DFT results

formula & space group & case & theory & remark & result & lab value \\
\hline
Zn$_{5}$Pt$_{5}$Sr$_{2}$ & Amm2 & on the lattice of Sr2Pt5Cd5 & PBEsol & - & mean nearest-neighbour distance 2.736 angstrom; mean first-shell distance at the Zn site 2.912 angstrom & - \\
ordered InP$_{0.5}$As$_{0.5}$ & P$\bar{4}$m2 & +3% biaxial strain in the (001) plane, other dimensions held & PBE & - & strain energy per atom 16.46 meV atom⁻¹; avg. in-plane stress (+ = tension) 3.113 GPa & - \\
Ga$_{2}$In$_{2}$AsSb$_{3}$ & Cm & - & PBEsol & - & θ$_{D}$ from elastic constants 229.1 K & - \\
Bi$_{2}$Ag$_{3}$PSe$_{6}$ & P$\bar{3}$m1 & - & PET-MAD-S 1.6 (machine-learned potential) & - & elastic stiffness constant C$_{44}$ 20.52 GPa; ν$_{VRH}$ 0.342; speed of sound (longitudinal, polycrystalline) 3.487 km/s; transverse acoustic velocity v$_{T}$ in polycrystalline form 1.707 km/s; θ$_{D}$ from elastic constants 200.0 K & - \\
ordered Sn$_{0.5}$Ge$_{0.5}$O & Cm & - & rev-vdW-DF2 & - & formation energy -1.24 eV per atom & - \\
Pt$_{5}$Ca & P6/mmm & - & AM05 & doubtful: it includes the strain energy of another functional's geometry & formation energy -0.48 eV per atom & - \\
Pb2O3 & Cmcm & +2% uniaxial strain along [100] & PET-MAD-S 1.6 (machine-learned potential) & - & strain energy per atom 3.505 meV atom⁻¹; uniaxial stress σ (positive in tension) 3.631 GPa & - \\
Sn$_{2}$GeSiO$_{8}$ & Cmm2 & +2% biaxial strain in the (001) plane & HSE06@PBE & - & calculated E$_{g}$^dir 2.792 eV & - \\
ZnCa$_{2}$Cl$_{6}$ & C2/m & - & optB88-vdW & doubtful & effective mass of electrons 0.64 m_0 & - \\
GeSSe & Imma & - & PET-OMat-S (machine-learned potential) & - & G$_{VRH}$ 23.49 GPa; VRH Young's modulus 59.78 GPa; ν$_{VRH}$ 0.273; speed of sound (longitudinal, polycrystalline) 4.010 km/s; transverse acoustic velocity v$_{T}$ in polycrystalline form 2.242 km/s; θ$_{D}$ from elastic constants 266.2 K & - \\
Ni$_{13}$Y$_{4}$C$_{4}$ & Cmmm & - & PBE & - & volume 12.9 Å³/atom & - \\
Ta2VNb3C6 & C2/m & +2.25% biaxial strain in the (100) plane, other dimensions held & PBEsol & - & calculated electronic band gap 0.00 eV & - \\
w-BN & P63mc & +1% biaxial strain in the (10-10) plane & LDA & - & volume 5.9 Å³/atom & unstrained BN (F-43m): volume = 5.91 Å³/atom (diffraction) \\
ordered Al$_{0.5}$Ga$_{1.5}$O$_{3}$ & Cm & - & r²SCAN+D3(BJ) & - & effective mass of electrons 0.29 m_0 & - \\
ordered Hf$_{0.75}$Zr$_{0.25}$O$_{2}$ & P$\bar{4}$2m & -2% uniaxial strain along [001] & r²SCAN & doubtful: two programs disagree under PBEsol & effective mass of electrons 0.88 m_0 & - \\
Co$_{6}$ZrGe$_{6}$ & P6/mmm & -1.5% biaxial strain in the (0001) plane & PBEsol & - & mean density of states in a window of roughly ±0.4 eV centred on E$_{F}$ 0.755 states/eV per atom & - \\